Calculated properties

mBJ run on kesterite Cu2ZnGeS4 in I-4 finished: calculated band gap = 1.33 eV; vs measured: band gap 1.85 eV (kesterite, direct)
PBEsol run on CsKBaMnBr6 in P3m1 finished: calculated band gap = 1.80 eV
sX-LDA run on tetragonal CaMg₃La₂ in P4/mmm, #123 finished: calculated band gap = 0.00 eV
HSEsol run on hexagonal ZrNiAgAl in P6̄m2, #187 finished: calculated band gap = 0.00 eV
DD-r2SCANH run on monoclinic CdZn₂S₃ in Cc, #9 finished: calculated band gap = 3.36 eV
DD-r2SCANH run on monoclinic Al₄SiGe₃P₄ in Cm, #8, +1% isotropic strain within the (001) plane finished: calculated band gap = 1.27 eV
PBEsol run on Ba2LaNdN2 in P4mm finished: calculated band gap = 0.00 eV
WC run on rhombohedral SrMg₂Cu in R3m, #160 finished: calculated band gap = 0.00 eV
LDA run on orthorhombic InGaSe₂ in Pmn2₁, #31, at the lattice parameters of InGaS₂ finished: calculated band gap = 0.35 eV
PBEsol run on monoclinic AuGeAs₂ in C2/m, #12, +1.5% isotropic strain within the (010) plane finished: calculated band gap = 0.00 eV
HSE06 run on LiGaGeSeS3 in P1 finished: calculated band gap = 3.63 eV
DD-r2SCANH run on Cs4Li4PoTe3 in I4mm finished: calculated band gap = 3.70 eV
HSE06+D3(BJ) run on trigonal GeBiSe₃ in P3̄1m, #162 finished: calculated band gap = 0.71 eV
r²SCAN run on K2HgCl4 in C2/m finished: calculated band gap = 2.91 eV
PBEsol run on trigonal MgLaAuP₂ in P3m1, #156 finished: calculated band gap = 0.39 eV
r²SCAN run on tetragonal YNi₂B₂C in I4/mmm, #139, -2.4% isotropic strain within the (100) plane finished: calculated band gap = 0.00 eV; vs measured: unstrained YNi2B2C (I4/mmm): band gap 0 eV (a metal, no gap)
HSE06 run on HfNb5Pd2 in Immm, -2% biaxial strain in the (100) plane finished: calculated band gap = 0.00 eV
sX-LDA run on monoclinic Mg₂Ge₂PAs₃ in C2, #5 finished: calculated band gap = 1.36 eV
vdW-DF2 run on La2SeSF2 in Imm2 finished: calculated band gap = 1.67 eV
rev-vdW-DF2 run on orthorhombic Rh₃AsP in I2₁2₁2₁, #24, +0.8% isotropic strain within the (100) plane finished: calculated band gap = 0.00 eV
HSE06 run on trigonal SnSeTe in P3̄m1, #164, +1.5% isotropic strain within the (0001) plane finished: calculated band gap = 0.00 eV
LDA (VWN) run on tetragonal Li₂O in P4₂/mnm, #136, +3% (001) biaxial strain, out-of-plane dimension fixed finished: calculated band gap = 3.16 eV; vs measured: unstrained Li2O (Fm-3m): optical gap 6.6 eV (optical absorption)
HLE17 run on Ba2SrAl2As4 in C2/m finished: calculated band gap = 0.78 eV
r²SCAN run on orthorhombic TaNb₃V₄Al₄ in Pmm2, #25, +0.5% isotropic strain within the (001) plane finished: calculated band gap = 0.00 eV
optB88-vdW run on hexagonal MgMoN₂ in P6₃/mmc, #194 finished: calculated band gap = 0.76 eV
r²SCAN run on chalcopyrite BeGeN₂ finished: calculated band gap = 3.79 eV; vs measured: BeGeN2 (Pmc21): band gap 4.9 eV (powder, diffuse reflectance)
HSE06 run on tetragonal WTi₄C₅ in I4/m, #87 finished: calculated band gap = 0.00 eV
AM05 run on orthorhombic InVO₄ finished: calculated band gap = 3.05 eV
WC run on CaPtP in P-6m2 finished: calculated band gap = 0.00 eV
r²SCAN run on orthorhombic BaSnZnSb₂ in Cmc2₁, #36, under 2 GPa pressure finished: calculated band gap = 0.00 eV
B3PW91 run on hexagonal KGaSi in P6₃/mmc, #194 finished: calculated band gap = 1.23 eV
HSE06 run on Ba5SnS6 in C2/m finished: calculated band gap = 2.59 eV